Calculated properties

Crystal; Space group; Method; Remark; Result; expt.
MnTe; F-43m; r2SCAN; -; "maximum magnetic moment on an individual atom 4.36 μB; saturation magnetic polarisation Js 0.00 T; energy change from FM to the most stable non-FM ordering -100 meV per magnetic atom"; MnTe (NiAs type, P63/mmc): ordered moment = 5 μB (for Mn)
Fe₃Ga₄Sc₂; #69; r2SCAN; -; "maximum magnetic moment on an individual atom 2.58 μB; saturation magnetic polarisation Js 0.44 T; magnitude of the spin polarization at the Fermi level 29 %; energy change from FM to the most stable non-FM ordering 7 meV per magnetic atom"; -
Hf2TiNbN4; I-4m2; r2SCAN; the magnetic order is undecided; "maximum magnetic moment on an individual atom 0.29 μB; saturation magnetic polarisation Js 0.00 T; magnitude of the spin polarization at the Fermi level 0.00 %; energy change from FM to the most stable non-FM ordering -2.1 meV per magnetic atom"; -
BiNiO₆PbV; #146; r2SCAN+U; -; "maximum magnetic moment on an individual atom 1.68 μB; saturation magnetic polarisation Js 0.00 T; energy change from FM to the most stable non-FM ordering -2 meV per magnetic atom"; -
F₅Li₁₁NiO₁₀V₃; #5; r2SCAN+U; the magnetic order is undecided; "maximum magnetic moment on an individual atom 1.65 μB; saturation magnetic polarisation Js 0.05 T; energy change from FM to the most stable non-FM ordering -16 meV per magnetic atom"; -
Al₂Ca₂CuO₁₂Sb₂Zn; #86; r2SCAN; the magnetic order is undecided; "maximum magnetic moment on an individual atom 0.67 μB; saturation magnetic polarisation Js 0.06 T; energy change from FM to the most stable non-FM ordering 0.0 meV per magnetic atom"; -
CuO₄Pd₃; #53; r2SCAN+rVV10; -; "maximum magnetic moment on an individual atom 0.57 μB; saturation magnetic polarisation Js 0.00 T; energy change from FM to the most stable non-FM ordering -44 meV per magnetic atom"; -
MnO₄Se; #63; HSE06; -; "maximum magnetic moment on an individual atom 4.22 μB; saturation magnetic polarisation Js 0.00 T; energy change from FM to the most stable non-FM ordering -10 meV per magnetic atom"; ordered moment = 4.76 μB (α, NiSO4 type, for Mn, 5 K, neutron diffraction)
CoH₃Tm; #63; r2SCAN; 4f moments left out; "maximum magnetic moment on an individual atom 1.01 μB; saturation magnetic polarisation Js 0.00 T; energy change from FM to the most stable non-FM ordering -115 meV per magnetic atom"; -
Mn₉Nd₇O₂₈; #6; r2SCAN; 4f moments left out; "maximum magnetic moment on an individual atom 3.14 μB; saturation magnetic polarisation Js 0.00 T; energy change from FM to the most stable non-FM ordering -8 meV per magnetic atom"; -
VCr2MnAl; R3m; r2SCAN; -; "maximum magnetic moment on an individual atom 2.76 μB; saturation magnetic polarisation Js 0.00 T"; -
Al₃O₆V; #146; r2SCAN+U; -; "maximum magnetic moment on an individual atom 1.53 μB; saturation magnetic polarisation Js 0.00 T; energy change from FM to the most stable non-FM ordering -2 meV per magnetic atom"; -
C15 Fe₂Pr; #227; r2SCAN; 4f moments left out; "maximum magnetic moment on an individual atom 2.68 μB; saturation magnetic polarisation Js 0.89 T; magnitude of the spin polarization at the Fermi level 70 %; energy change from FM to the most stable non-FM ordering 45 meV per magnetic atom"; -
ScFePt2; P4/mmm; r2SCAN; -; "maximum magnetic moment on an individual atom 3.05 μB; saturation magnetic polarisation Js 0.00 T; magnitude of the spin polarization at the Fermi level 0.00 %; energy change from FM to the most stable non-FM ordering -28 meV per magnetic atom"; -
V₃W; #225; r2SCAN; -; "maximum magnetic moment on an individual atom 0.96 μB; saturation magnetic polarisation Js 0.00 T; magnitude of the spin polarization at the Fermi level 0.00 %; energy change from FM to the most stable non-FM ordering -15 meV per magnetic atom"; -
CsFe₃Te₃; #147; r2SCAN; -; "maximum magnetic moment on an individual atom 3.08 μB; saturation magnetic polarisation Js 0.00 T; energy change from FM to the most stable non-FM ordering -48 meV per magnetic atom"; -
NaFePO4; P21/c; r2SCAN+U; -; "maximum magnetic moment on an individual atom 3.35 μB; saturation magnetic polarisation Js 0.00 T; energy change from FM to the most stable non-FM ordering -4 meV per magnetic atom"; -
HfTi4W3; R-3m; r2SCAN; the magnetic order is undecided; "maximum magnetic moment on an individual atom 0.27 μB; saturation magnetic polarisation Js 0.10 T; magnitude of the spin polarization at the Fermi level 2 %; energy change from FM to the most stable non-FM ordering 0.1 meV per magnetic atom"; -
double perovskite La₂NiO₆Ti; -; r2SCAN+U; -; "maximum magnetic moment on an individual atom 1.64 μB; saturation magnetic polarisation Js 0.00 T; energy change from FM to the most stable non-FM ordering -72 meV per magnetic atom"; ordered moment = 2.05 μB (for Ni, 1.5 K, neutron powder diffraction)
Fe₃GeMnSi₃; #146; r2SCAN; -; "maximum magnetic moment on an individual atom 2.45 μB; saturation magnetic polarisation Js 0.00 T; magnitude of the spin polarization at the Fermi level 0.00 %; energy change from FM to the most stable non-FM ordering -9 meV per magnetic atom"; -
Ba₃CoN₃; #176; r2SCAN; -; "maximum magnetic moment on an individual atom 2.01 μB; saturation magnetic polarisation Js 0.00 T; energy change from FM to the most stable non-FM ordering -57 meV per magnetic atom"; -
B₂CoEr; #62; r2SCAN; 4f moments left out; "maximum magnetic moment on an individual atom 0.60 μB; saturation magnetic polarisation Js 0.00 T; energy change from FM to the most stable non-FM ordering -5 meV per magnetic atom"; -
Cs₄Se₄V; #114; r2SCAN; the magnetic order is undecided; "maximum magnetic moment on an individual atom 1.01 μB; saturation magnetic polarisation Js 0.03 T; energy change from FM to the most stable non-FM ordering 1 meV per magnetic atom"; -
lenaite (AgFeS₂); -; r2SCAN; -; "maximum magnetic moment on an individual atom 3.39 μB; saturation magnetic polarisation Js 0.00 T; energy change from FM to the most stable non-FM ordering -484 meV per magnetic atom"; -